Calculated properties

Calculations on the Hf-Ru-Ir compound Hf₃Ru₂Ir [#123] with PBEsol (remark: without LO-TO splitting) yield a highest zone-center phonon frequency of 202 cm⁻¹. With PET-OMAD-S (machine-learned potential), we obtain for Cd₆SSe₂Te₃ [#156] (remark: without LO-TO splitting) a highest zone-center phonon frequency of 266 cm⁻¹. With PBEsol, we obtain for the Ba-Pt-In-Sn compound BaPtInSn₂ [#44] ((001) in-plane biaxial strain of +1.6%) (remark: without LO-TO splitting) a highest zone-center phonon frequency of 176 cm⁻¹. Calculations on the titanium oxide TiO₂ [#33] (+2% strain along the [010] axis, no transverse cell relaxation) with r2SCAN (remark: without LO-TO splitting) yield a highest zone-center phonon frequency of 980 cm⁻¹. When unstrained TiO2 (rutile, P42/mnm) is measured, the highest zone-centre phonon is 826 cm⁻¹ (Raman). Calculations on SeO₂ [#26] (ε_[010] = +3%, uniaxial) with rVV10 (remark: doubtful: it relaxed to a cell whose proportions differ from the given one's by over 8%; without LO-TO splitting) yield a highest zone-center phonon frequency of 853 cm⁻¹. Calculations on the Ti-Ag-Al compound Ti₂AgAl₃ [#156] with PBEsol (remark: without LO-TO splitting) yield a highest zone-center phonon frequency of 329 cm⁻¹. With PBEsol, we obtain for the indium gallium antimonide In₂Ga₅Sb₇ [#160] (remark: without LO-TO splitting) a highest zone-center phonon frequency of 213 cm⁻¹. Calculations on Zr2MoPt [Fm-3m] with SevenNet-l3i5 (machine-learned potential) (remark: without LO-TO splitting) yield a highest zone-center phonon frequency of 185 cm⁻¹. Calculations on the Ca-Au-Ag-Zn compound CaAu₂AgZn₂ [#164] with BEEF-vdW (remark: without LO-TO splitting) yield a highest zone-center phonon frequency of 178 cm⁻¹. Calculations on SOF2 [Pca21] with rVV10 (remark: without LO-TO splitting) yield a highest zone-center phonon frequency of 1206 cm⁻¹. Calculations on CuGeAsTe [#160] (at the lattice parameters of CuSiAsTe) with PET-OMAD-S (machine-learned potential) (remark: without LO-TO splitting) yield a highest zone-center phonon frequency of 264 cm⁻¹. With r2SCAN, we obtain for ZrTi5W2Zn4 [I4/mmm] (remark: without LO-TO splitting) a highest zone-center phonon frequency of 276 cm⁻¹. Calculations on the lanthanum gold germanide La₂AuGe [#38] with PBEsol (remark: without LO-TO splitting) yield a highest zone-center phonon frequency of 153 cm⁻¹. Calculations on the Zr-Pt-Al compound ZrPtAl [#194] with SevenNet-0 (machine-learned potential) (remark: without LO-TO splitting) yield a highest zone-center phonon frequency of 314 cm⁻¹. Calculations on YTlSnI6 [P312] with HSE06 (remark: without LO-TO splitting) yield a highest zone-center phonon frequency of 160 cm⁻¹. With PET-OMat-S (machine-learned potential), we obtain for Sr₄SeTe₃ [#65] (remark: without LO-TO splitting) a highest zone-center phonon frequency of 153 cm⁻¹. With PET-OMAD-S+D3(BJ) (machine-learned potential), we obtain for Sb₄SSeTe₄ [#6] (remark: without LO-TO splitting) a highest zone-center phonon frequency of 207 cm⁻¹. With r²SCAN+D3(BJ)-ATM, we obtain for K₂SeS [#186] (remark: without LO-TO splitting) a highest zone-center phonon frequency of 360 cm⁻¹. With PBEsol, we obtain for Mn₄ZnSSeTe₃ [#8] (remark: not the ground state; without LO-TO splitting) a highest zone-center phonon frequency of 293 cm⁻¹. Calculations on Ca₂Fe₂OS₂F₂ [#139] with PET-OMat-S (machine-learned potential) (remark: without LO-TO splitting) yield a highest zone-center phonon frequency of 576 cm⁻¹. With HISS, we obtain for TaMo2Mn [Immm] (remark: without LO-TO splitting) a highest zone-center phonon frequency of 308 cm⁻¹. Calculations on the Ru-Pt compound Ru₂Pt₃ [#166] ((0001) in-plane biaxial strain of +0.8%) with PBEsol (remark: without LO-TO splitting) yield a highest zone-center phonon frequency of 269 cm⁻¹. Calculations on the Ti-W-In compound Ti₂WIn [#123] with AM05 (remark: without LO-TO splitting) yield a highest zone-center phonon frequency of 286 cm⁻¹. Calculations on rhombohedral graphite (C) [#166] (ε_[112̄0] = +2%, uniaxial) with LDA (remark: without LO-TO splitting) yield a highest zone-center phonon frequency of 1561 cm⁻¹. As measured, unstrained C (diamond, Fd-3m) has a highest zone-centre phonon of 1332 cm⁻¹ (single crystal, Raman).